Compound  Space group  experiment  Functional  Result
rutile ZnF2  P42/mnm  C33 192.2 GPa, C44 39.5 GPa, C66 80.7 GPa  PBE+D3  elastic stiffness c33 185 GPa; elastic stiffness c44 33.2 GPa; elastic stiffness c66 78.1 GPa
corundum-type V2O3  -  bulk modulus 167.82 GPa (α-Al2O3 type (trigonal), single crystal, 298 K, isothermal, Hill average, ultrasonic pulse)  rev-vdW-DF2  bulk elastic modulus 214 GPa